First-principles data

[RPBE] HfTa3Si4 in Pmmm: density of states within about 0.2 eV of the Fermi level = 0.409 states/eV per atom
[GGA-PBEsol] PbSiS₄ in I4̄, at a pressure of 6 GPa: lattice constant a = 5.079 Å, lattice constant c = 9.679 Å, density = 4.836 g/cm³, mean distance to the nearest neighbour = 2.175 Å, shortest distance from Pb to its first shell of neighbours = 2.499 Å, longest distance from Pb to its first shell of neighbours = 2.499 Å
[PET-MAD-S 1.6 (machine-learned potential)] LiNbO₃ (lithium metaniobate) in P4mm: lowest optical phonon at the zone centre (negative if imaginary) = 202.6 cm⁻¹
[GGA-PBE] NbN (niobium(III) nitride) in I4₁md: volume = 10.9 Å³ per atom; vs experiment: NbN (Fm-3m): volume = 10.47 Å³/atom (diffraction)
[PBE+U] Ho₂VPO₈ in I4̄m2: volume = 12.9 Å³ per atom
[GGA-PBEsol] ilmenite-type MnCoO₃: calculated band gap = 0.00 eV
[GFN1-xTB (tight binding)] 8H-carborundum in P6₃mc, uniaxial strain ∥ [11̄00]: -1.6%: hole mass (harmonic mean over directions) = 0.995 m_e; vs experiment: unstrained SiC (4H, P63mc): hole mass = 1 m_e (density-of-states)
[GGA-PBE] SnSSe, sheet, +1.5% biaxial strain in its plane: energy relative to the unstrained cell = 4.301 meV/atom, mean in-plane stress, positive in tension = 1.103 N/m
[GGA-PBE] Ba₂Mn₅C₄ in Fmm2: magnetic moment = 0.00 μB per atom
[GGA-PBEsol] ordered Mg₀.₄Cd₀.₆O in Imm2: hole mass (harmonic mean over directions) = 1.500 m_e
[GGA-PBEsol] Al₂CS in R3m, biaxially strained by -3.6% in the (0001) plane: energy relative to the unstrained cell = 37.35 meV/atom, mean in-plane stress, positive in tension = -11.48 GPa
[PET-OMat-S (machine-learned potential)] TiSi2C3 in P3m1: volume = 11.4 Å³ per atom
[GFN1-xTB (tight binding)] In₃AlP₃As in P3m1, uniaxial strain ∥ [0001]: -0.75%: volume = 25.3 Å³ per atom
[GGA-PBEsol] Tl₂Ge₂Cl₃Br₃ in P4̄m2, at a pressure of 1.5 GPa: calculated band gap = 0.00 eV
[r²SCAN] ZrNb3C2N2 in P-3m1, P-3m1 order with 25% unlike pairs: density = 7.766 g/cm³, mean distance to the nearest neighbour = 2.226 Å, lattice constant a = 3.085 Å, lattice constant c = 21.90 Å
[GGA-PBEsol] Ga₃AlIn₂N₆ in P31m, uniaxial strain ∥ [11̄00]: -1.5%: electron effective mass = 0.14 electron masses
[PBE+D3(BJ)] PbSiN₂ in P3m1, biaxially strained by -0.5% in the (0001) plane: volume = 14.8 Å³ per atom
[B3LYP+D3(BJ)] InGa3Al2N6 in Cm, +2% biaxial strain in the (001) plane: calculated band gap = 3.20 eV
[GGA-PBEsol] delta-tantalum(III) nitride (remark: without LO-TO splitting): highest zone-center phonon = 415 cm⁻¹
[DFT-LDA] cubic perovskite strontium zirconium oxide: volume = 13.8 Å³ per atom; vs experiment: SrZrO3 (Pnma): volume = 13.79 Å³/atom (diffraction)
[WC] TiCo in Pm3̄m, at a pressure of 4 GPa: mean Fermi velocity = 3.327 10⁵ m/s
[GGA-PBE] InGaPAs in P3m1, -3% uniaxial strain along [0001]: lowest optical phonon at the zone centre (negative if imaginary) = 49.43 cm⁻¹
[HSE06@PBE] Na₃AlCSe in Ima2, biaxially strained by +2% in the (001) plane: calculated band gap = 1.17 eV
[GGA-PBEsol] Y₂InAlN₄ in P2/m: mean distance from the In site to its 6 nearest neighbours = 2.315 Å
[PET-OMAD-S (machine-learned potential)] Ga6AsSb5 in Cm: formation energy = -0.14 eV per atom
[GGA-PBE] cubic monostrontium ruthenate (remark: not the ground state): lattice constant a = 3.974 Å, density = 6.263 g/cm³, mean distance to the nearest neighbour = 2.152 Å; vs experiment: SrRuO3 (orthorhombic perovskite, Pnma): density = 6518 kg/m³
[r²SCAN] PtCu in Amm2: density of states within about 0.2 eV of the Fermi level = 0.719 states/eV per atom, mean Fermi velocity = 5.033 10⁵ m/s
[AM05] MnPS3 in C2/m: magnetic moment = 0.00 μB per atom
[r²SCAN] Li2TaSbO6 in R-3: volume = 10.5 Å³ per atom
[DFT-LDA] TiSi3C3Sn in P3m1: magnetic moment = 0.00 μB per atom
[GGA-PBE] YSc₂N₃ in P3̄m1, biaxially strained by +2% in the (101̄0) plane: density of states within about 0.2 eV of the Fermi level = 0.020 states/eV per atom
[DFT-LDA] Al5BN3As3 in Cm, at 3 GPa (remark: doubtful): density of states within about 0.4 eV of the Fermi level = 0.146 states/eV per atom